## ordered YSc0.5In0.5N2 (C2/m, #12), -2.4% uniaxial strain along [001]
DFT-PBEsol results
remark: without LO-TO splitting
highest Γ-point phonon frequency: 580 cm^-1

## kalsilite KAlSiO4 (P31c, #159), -3% biaxial strain in the (0001) plane
DFT-PBEsol results
remark: without LO-TO splitting
highest Γ-point phonon frequency: 1094 cm^-1

## C40 WSi2, -2.4% biaxial strain in the (0001) plane
DFT-PBE results
remark: without LO-TO splitting
highest Γ-point phonon frequency: 440 cm^-1
experimental value: WSi2 (I4/mmm): highest zone-centre phonon 450 cm⁻¹ (film, Raman scattering)

## HfSeTe, freestanding sheet, +4.8% biaxial strain in its plane
DFT (LDA) results
remark: without LO-TO splitting
highest Γ-point phonon frequency: 192 cm^-1